Q: What does r2SCAN give for NiAs-type MgS (No. 194)?
A: The calculated E_gap is 4.07 eV.

Q: What does r2SCAN+D3(BJ) give for GeO2 (No. 46)?
A: The atomic volume is 18.8 Å^3/atom.
In the lab, GeO2 (P42/mnm) shows a volume of 9.22 Å³/atom (diffraction).

Task: estimate the PBEsol result for CsCuSe (No. 63).
Answer: CBM effective mass 0.34 m0

Q: What does PBEsol give for C3NbVW (No. 107) (ε_[100] = +1.5%, uniaxial) (remark: without LO-TO splitting)?
A: The top zone-centre optical mode is 750 cm-1.

Q: What does rVV10 give for HfS2Te2W (No. 156)?
A: The E_form is -0.66 eV/atom.

Task: estimate the HSE06 result for CdLi2O4Pb (No. 121).
Answer: atomic volume 13.0 Å^3/atom

Task: estimate the PBEsol result for PbPd7 (No. 139).
Answer: atomic volume 15.5 Å^3/atom

Task: estimate the PBEsol result for CaLaMg4 (No. 71).
Answer: atomic volume 28.0 Å^3/atom

Task: estimate the PBEsol result for GaLa2Zn (No. 25).
Answer: atomic volume 24.4 Å^3/atom

Task: estimate the SevenNet-0 (machine-learned potential) result for Cl3CsPd (No. 12) (lattice fixed to that of CsPdBr3) (remark: doubtful: it relaxed to a cell whose proportions differ from the given one's by over 8%; without LO-TO splitting).
Answer: top zone-centre optical mode 305 cm-1

Task: estimate the r2SCAN+rVV10 result for B2IrLaRu (No. 119) (lattice fixed to that of LaRuCoB2).
Answer: average DOS within approximately ±0.2 eV of the Fermi level 0.427 states/eV per atom

Q: What does PBEsol+DMFT give for MnOsSi4 (No. 123)?
A: The largest paramagnetic-state d-shell local moment at long times is 0.303 μ_B, the largest unscreened (instantaneous) d-shell local moment is 1.790 μ_B and the quasiparticle mass enhancement factor m*/mb is 1.255.

Task: estimate the PBEsol result for Fe6Sc2TaTi3 (No. 107).
Answer: polycrystalline P-wave velocity 6.285 km s⁻¹, vt (polycrystal) 3.425 km s⁻¹ and elastic Debye temperature θD 480.3 K

Task: estimate the PBEsol result for AlCu6Mg (No. 225) (remark: without LO-TO splitting).
Answer: top zone-centre optical mode 335 cm-1

Q: What does r2SCAN give for AlLa2O6Ru (No. 148)?
A: The E_form is -2.97 eV/atom.

Task: estimate the PET-OMat-S (machine-learned potential) result for In2Ru3W (No. 123).
Answer: atomic volume 16.3 Å^3/atom

Task: estimate the r2SCAN+D3(BJ)-ATM result for AuBa2BrO2 (No. 166).
Answer: atomic volume 26.8 Å^3/atom

Q: What does PBEsol give for CaWO4 (I41/a) (+2% uniaxial strain along [001])?
A: The atomic volume is 12.9 Å^3/atom.
Experiment gives unstrained CaWO4 (I41/a) a volume of 13.02 Å³/atom (298 K, diffraction).

Task: estimate the HSEsol result for GaN2Sc (No. 31).
Answer: calculated smallest valence-to-conduction band gap at the same k-point 3.720 eV

Task: estimate the HSE06 result for BrCl5Sr3 (No. 38) (lattice fixed to that of Ba3BrCl5).
Answer: calculated E_gap 5.88 eV

Q: What does PBEsol give for Cd2Hg4SSe2Te3 (No. 1)?
A: The E_form is -0.27 eV/atom.

Task: estimate the PET-MAD-S 1.6+D3(BJ) (machine-learned potential) result for BaClLuO2 (No. 99).
Answer: atomic volume 22.0 Å^3/atom

Q: What does SOGGA give for Ag2BaBr8 (No. 97) (ε_[110] = +2%, uniaxial)?
A: The E_strained − E_unstrained is 0.877 meV atom⁻¹ and the tension-positive uniaxial stress is 0.477 GPa.

Task: estimate the HSE06+D3(BJ) result for TaWS3Te (P3m1).
Answer: elastic constant C33 98.19 GPa, elastic constant C44 20.24 GPa and ν_VRH 0.231

Q: What does HISS give for GaLiSe2 (No. 115)?
A: The atomic volume is 22.7 Å^3/atom.
As measured, GaLiSe2 (Pna21) has a volume of 22.98 Å³/atom (diffraction).

Q: What does evGW0@r2SCAN give for BiF5N2 (No. 71) (applied [010]–[100] shear of +1.2%)?
A: The calculated smallest valence-to-conduction band gap at the same k-point is 7.040 eV.

Task: estimate the PBEsol result for SrCO3 (R3m) (-0.75% uniaxial strain along [0001]).
Answer: atomic volume 12.6 Å^3/atom
Experiment gives unstrained SrCO3 (Pnma) a volume of 12.84 Å³/atom (diffraction).

Task: estimate the HSE06+BSE result for CRb (No. 189).
Answer: binding energy Eb of the lowest-energy direct exciton 1.295 eV and index of refraction at 589 nm (excitons included) 1.815

Q: What does EV93 give for HfS3Se3Zr2 (No. 156)?
A: The CBM effective mass is 0.64 m0.

Q: What does MS2 give for AlPt2 (No. 225)?
A: The atomic volume is 15.9 Å^3/atom.

Task: estimate the HSE06 result for CsF6Fe (No. 166) (lattice fixed to that of FrFeF6).
Answer: total magnetic moment per atom 0.38 μB/atom

Task: estimate the PBEsol result for Mg5Ti3 (No. 139).
Answer: elastic constant C33 82.83 GPa, elastic constant C44 57.77 GPa and ν_VRH 0.326